Ge2Te3Se [Cm] / optB88-vdW (remark: doubtful: it includes the strain energy of another functional's geometry) / energy of formation 0.0 eV per atom
Pd2AgSn [Fm-3m] / r²SCAN / energy of formation -0.4 eV per atom
CaAuCu [Imm2] / r²SCAN / energy of formation -0.5 eV per atom
BZO [R-3] / GGA-PBEsol / energy of formation -3.3 eV per atom [observed: BaZrO3 (Pm-3m): formation enthalpy -1780 kJ/mol (298 K, Barin's thermochemical tables)]
cesium strontium iodide [Cmcm] / GGA-PBEsol / energy of formation -1.9 eV per atom
InGaNBi [Pmn2$_1$] / r²SCAN / energy of formation 0.1 eV per atom
silver orthoarsenate [R3c] / LDA / energy of formation -0.7 eV per atom [observed: Ag3AsO4 (cubic, P-43n): formation enthalpy -634 kJ/mol (298 K)]
YMnSi [P4/nmm] / rVV10 / energy of formation -0.5 eV per atom
CsC$_2$N$_2$Br [R-3m] / PET-MAD-S 1.6 (machine-learned potential) / energy of formation 0.0 eV per atom
HfTi$_2$Ga [P4/mmm] / HSE / energy of formation -0.3 eV per atom
SrVO$_2$ [C2/m] / HSE / energy of formation -2.5 eV per atom
Ca2AuBi [Fm-3m] / LDA / energy of formation -0.9 eV per atom
Ca$_2$MgSnN [P4/mmm] / GGA-PBEsol / energy of formation -0.8 eV per atom
Ru$_2$ZrN [Cmmm] / HSE / energy of formation -0.2 eV per atom
SnSi$_4$C [Imm2] / SCAN (remark: doubtful: it includes the strain energy of another functional's geometry) / energy of formation 0.4 eV per atom
YIn$_5$O$_9$ [Cm] / r²SCAN / energy of formation -2.1 eV per atom
C15 LaIr$_2$ / rMS-RPBEl / energy of formation -0.7 eV per atom
Ca$_3$GeO [Imma] / SevenNet-0 (machine-learned potential) / energy of formation -1.6 eV per atom
ScPtNiSn [F-43m] / r²SCAN / energy of formation -0.7 eV per atom
yttrium mononitride [P6$_3$/mmc] / LAK (remark: doubtful: it includes the strain energy of another functional's geometry) / energy of formation -1.8 eV per atom [observed: YN (fcc, Fm-3m): formation enthalpy -71.5 kcal/mol (298 K)]
Sr2ZnAsBi [P21/m] / PET-OMAD-S+D3(BJ) (machine-learned potential) / energy of formation -0.8 eV per atom
W$_2$B$_3$ [Imm2] / SevenNet-l3i5 (machine-learned potential) / energy of formation -0.3 eV per atom
V$_6$PdSb [Pm-3] / r²SCAN / energy of formation -0.1 eV per atom
strontium zincate [R-3m] / r²SCAN+D4 (remark: doubtful: it includes the strain energy of another functional's geometry) / energy of formation -2.2 eV per atom
LaCuSeTe [R-3m] / LDA (remark: doubtful: it includes the strain energy of another functional's geometry) / energy of formation -1.1 eV per atom
Rb$_3$K$_2$AgBi$_2$ [R-3m] / GGA-PBEsol / energy of formation -0.3 eV per atom
Cu$_3$AsSeS$_3$ [R3m] / HSE / energy of formation -0.3 eV per atom
LuNbN$_2$ [P6$_3$/mmc] / LDA (remark: doubtful: it includes the strain energy of another functional's geometry) / energy of formation -1.9 eV per atom
Cu$_2$HgPbS$_2$Te$_2$ [Fmm2] / LAK (remark: doubtful: it includes the strain energy of another functional's geometry) / energy of formation -0.2 eV per atom
β′-Ni$_2$TiAl / PET-OMat-S (machine-learned potential) / energy of formation -0.6 eV per atom
zinc(II) oxide [I4/m] / WC (remark: doubtful: it includes the strain energy of another functional's geometry) / energy of formation -1.4 eV per atom [observed: ZnO (zincite, P63mc): formation enthalpy -348 kJ/mol (298 K)]
Ti$_3$V$_3$Mo$_2$WCo$_3$ [Imm2] / r²SCAN+rVV10 / energy of formation -0.1 eV per atom